First-principles data

## AlAuV (space group #194)
HSE06 hybrid DFT results
remark: not the ground state
net moment: 0.89 μB per atom

## SnAu₂Ti (space group #123)
DFT-LDA results
energy of formation: -0.34 eV per atom

## BaSr3Mg2SbAs3 (space group Cm)
r2SCAN meta-GGA results
remark: doubtful
mean electron mass: 0.20 electron masses

## ZnMg₄O₅ (space group #71), at p = 8 GPa
r2SCAN meta-GGA results
volume: 9.0 Å³ per atom

## W₂HgZn₃O₈ (space group #1)
r2SCAN meta-GGA results
hole mass (harmonic mean over directions): 0.602 m_e
highest zone-centre vibration of the computed cell: 907.3 cm⁻¹

## MnP-type NiSi (space group Pnma), +3% biaxial strain in the (001) plane
r2SCAN meta-GGA results
electron-phonon coupling constant λ: 0.233
electrons' mean free path at 300 K: 14.07 nm

## Na2MgCl4 (space group Cmmm)
r2SCAN meta-GGA results
remark: without LO-TO splitting
top optical phonon: 304 cm⁻¹

## fluorite-type CoSi₂, -1% [111] uniaxial strain
HSE06 hybrid DFT results
volume: 12.3 Å³ per atom
experimental value: unstrained CoSi2 (Fm-3m): volume = 12.87 Å³/atom (diffraction)

## CsK4H5 (space group C2/m)
MACE-MPA-0 (machine-learned potential) results
remark: without LO-TO splitting
top optical phonon: 795 cm⁻¹

## Ti2Cu3 (space group C2/m), on the lattice of Ti2Pd3
DFT (PBEsol) results
calculated band gap: 0.00 eV

## ZrWSe2Te2 (space group P2/m)
vdW-DF3-opt2 results
volume: 24.7 Å³ per atom

## Ruddlesden-Popper ZrBa₂O₄, (001) in-plane biaxial strain of -3%
r2SCAN meta-GGA results
lattice constant a: 4.070 Å
lattice constant c: 13.78 Å
density: 6.255 g/cm³
mean distance to the nearest neighbour: 2.254 Å
shortest distance from Zr to its first shell of neighbours: 2.035 Å
longest distance from Zr to its first shell of neighbours: 2.154 Å
experimental value: unstrained ZrBa2O4 (I4/mmm): a = 4.205, c = 13.587 Å (diffraction)

## Zn₄YCa (space group #71)
HSE06 hybrid DFT results
volume: 21.3 Å³ per atom

## PtTe5 (space group Cmmm), at 3 GPa
r2SCAN meta-GGA results
density of states within about 0.2 eV of the Fermi level: 0.324 states/eV per atom

## gamma′-Ni3Al (space group Pm-3m), +2% uniaxial strain along [001]
r2SCAN meta-GGA results
density of states within about 0.2 eV of the Fermi level: 0.565 states/eV per atom
mean Fermi velocity: 3.113 10⁵ m/s
spin polarisation near the Fermi level: -62.41 %
largest spin moment on one atom: 0.354 μB
energy relative to the unstrained cell: 2.118 meV/atom
uniaxial stress, positive in tension: 3.161 GPa
experimental value: unstrained Ni3Al (cubic Cu3Au type (L1_2), Pm-3m): ordered moment = 0.075 μB (for Ni, magnetisation)

## MoHf₂SiC₄ (space group #156), uniaxial strain ∥ [11̄00]: +2.25%, transverse dimensions constant
DFT (PBEsol) results
lowest optical phonon at the zone centre (negative if imaginary): 30.55 cm⁻¹

## Zn₂In₂MgSr (space group #164)
HSE03 results
calculated band gap: 0.00 eV

## AgYSSe (space group #166)
MACE-MPA-0 (machine-learned potential) results
energy of formation: -1.26 eV per atom

## N2SeS2O2 (space group C2/c), at 2 GPa
DFT-LDA results
remark: without LO-TO splitting
top optical phonon: 1174 cm⁻¹

## Ga₂CuAuTe₄ (space group #121)
WC results
remark: without LO-TO splitting
top optical phonon: 217 cm⁻¹

## PbW₂P (space group #35)
r2SCAN meta-GGA results
volume: 17.6 Å³ per atom

## SnLiCsCl₆ (space group #149)
HSE06 hybrid DFT results
energy of formation: -1.53 eV per atom

## infinite-layer CuSrO₂ (space group #123), (001) in-plane biaxial strain of -0.8%
DFT (PBEsol) results
remark: without LO-TO splitting
top optical phonon: 550 cm⁻¹
experimental value: unstrained CuSrO2 (Cmcm): highest zone-centre phonon = 580 cm⁻¹ (single crystal, polarized far-infrared reflectivity fit)

## Sr₃GeO₅ (space group #215), at p = 10 GPa
DFT-LDA results
volume: 14.6 Å³ per atom